Computed values

crystal	symmetry	system	functional	remark	result	experimental value
triclinic MnCuO$_2$	P$\bar{1}$	-	vdW-DF-cx	doubtful	m$_h$* (harmonic average over directions) 2.186 m₀	-
Ga5P3As2	R3m	-1.2% biaxial strain in the (0001) plane	PW91	-	m$_h$* (harmonic average over directions) 0.150 m₀	-
tetragonal Tl$_2$Te$_5$	I4/m	-	r2SCAN	-	m$_h$* (harmonic average over directions) 0.306 m₀	-
monoclinic TaYO$_4$	P2$_1$	-	PBEsol	-	m$_h$* (harmonic average over directions) 1.848 m₀; isotropic shear modulus μ (Hill approximation) 87.03 GPa; Young's modulus (Voigt–Reuss–Hill average) 222.3 GPa; Poisson's ratio (Voigt–Reuss–Hill average) 0.277; longitudinal acoustic velocity (polycrystalline average) 5.984 km/s	TaYO4 (P2/c): Young's modulus 182 GPa (film, nanoindentation)
tetragonal ordered Ba$_{0.5}$Sr$_{0.5}$HfO$_3$	P4/mmm	at 9 GPa	r2SCAN	doubtful	m$_h$* (harmonic average over directions) 1.219 m₀	-
cubic BSb	-	-	r2SCAN	-	m$_h$* (harmonic average over directions) 0.192 m₀	-
trigonal ScLaS$_3$	P3m1	-	PBEsol	doubtful	m$_h$* (harmonic average over directions) 0.509 m₀	-
orthorhombic Ti$_2$LaKO$_6$	Amm2	+3.6% shear strain between [001] and [100]	PBE+U	-	m$_h$* (harmonic average over directions) 1.287 m₀	-
ScSnSe2I	I-4m2	-	AM05	-	m$_h$* (harmonic average over directions) 0.209 m₀	-
orthorhombic ZrCaO$_3$	Pnma	-	PBEsol	-	m$_h$* (harmonic average over directions) 1.516 m₀	-
cubic BiZrBaNaO$_6$	F$\bar{4}$3m	+1% biaxial strain in the (001) plane	PBEsol	doubtful	m$_h$* (harmonic average over directions) 1.460 m₀	-
GeSi2O6	C222	on the lattice of SnSi2O6	PBE	doubtful	m$_h$* (harmonic average over directions) 3.157 m₀	-